Simulation summary

We ran MACE-MPA-0+D3(BJ) (machine-learned potential) on Sc2InN3 (space group I4/mmm) (-0.75% uniaxial strain along [110]) and found that its volume is 11.7 Å³/atom.
When rhombohedral potassium niobium oxide is calculated with DFT (r2SCAN), the volume is 13.0 Å³/atom. In experiments on KNbO3 (P4mm), the volume is 12.98 Å³/atom (diffraction).
When Al1 Ga3 In1 N5 (space group #1) (P1 chemical order, 80% hetero-pairs) is calculated with GFN1-xTB (tight binding), the volume is 13.5 Å³/atom.
When Al1 Ga1 N1 P1 (space group #156) is calculated with DFT (PBEsol), the volume is 15.0 Å³/atom.
When As1 Ga1 La2 Pt2 (space group #44) is calculated with optB88-vdW, the volume is 23.5 Å³/atom.
When Ta (space group Im-3m) (at 4.5 GPa) is calculated with revPBE, the volume is 18.1 Å³/atom. When Ta (Im-3m) at ambient pressure is measured, the volume is 18.06 Å³/atom (diffraction).
When indium(III) antimonide (InSb) (space group #71) is calculated with DFT (PBE), the volume is 28.5 Å³/atom. When InSb (F-43m) is measured, the volume is 34.12 Å³/atom (diffraction).
We ran DFT (PBEsol) on B2 AuZn (space group Pm-3m) (-2.4% biaxial strain in the (001) plane) and found that its volume is 15.3 Å³/atom. Experiment gives unstrained AuZn (Pm-3m) a volume of 15.48 Å³/atom (diffraction).
We ran DFT (PBE) on Al2 N1 P1 (space group #115) and found that its volume is 15.1 Å³/atom.
When Fe2 O6 Pb1 Ti1 (space group #146) is calculated with DFT (PBEsol), the volume is 11.2 Å³/atom.
We ran DFT (PBEsol) on titanium aluminum carbide 312 (Ti3AlC2) (space group #194) (+1.5% equibiaxial strain in (0001)) and found that its volume is 12.7 Å³/atom.
When Sc5In2N7 (space group C2/m) (-0.75% biaxial strain in the (001) plane) is calculated with DFT (r2SCAN), the volume is 11.7 Å³/atom.
We ran rigid-ion Morse (force field) on scandium(III) oxide (Sc2O3) (space group #12) (uniaxially strained by -3.6% along [001]) and found that its volume is 12.1 Å³/atom. Measurements on unstrained Sc2O3 (Ia-3) find a volume of 11.80 Å³/atom (diffraction).
When PbSi2C2Sn (space group P3m1) (+0.75% biaxial strain in the (0001) plane) is calculated with rev-vdW-DF2, the volume is 17.1 Å³/atom.
We ran rigid-ion Morse (force field) on Al2 Ba1 O6 Zr1 (space group #11) (at 6 GPa) and found that its volume is 12.5 Å³/atom.
When rock-salt germanium monoselenide (space group #225) is calculated with DFT (PBE), the volume is 22.7 Å³/atom. As measured, GeSe (Pnma) has a volume of 22.91 Å³/atom (diffraction).
We ran PET-OMat-S (machine-learned potential) on Co3Ni2Si10 (space group I4/mmm) and found that its volume is 12.9 Å³/atom.
We ran PET-OMat-S (machine-learned potential) on O8 Ti3 Zr1 (space group #21) and found that its volume is 12.4 Å³/atom.
We ran MACE-MPA-0 (machine-learned potential) on InSc3N4 (space group P-6m2) and found that its volume is 13.8 Å³/atom.
We ran PET-OMAD-S (machine-learned potential) on α-magnesium bismuthide (space group #164) and found that its volume is 27.6 Å³/atom.
We ran rVV10 on C2 Ge2 Pb1 Si3 (space group #156) and found that its volume is 17.2 Å³/atom.
When Fe1 Ni9 Pt2 (space group #123) (uniaxially strained by -2% along [001]) is calculated with EAM (force field), the volume is 11.2 Å³/atom.
When Cd1 Se3 Zn2 (space group #8) (Cm atomic arrangement) is calculated with DFT (PBE), the volume is 25.6 Å³/atom.
We ran DFT (PBEsol) on Co1 Fe4 Ni1 Pt2 (space group #38) and found that its volume is 12.1 Å³/atom.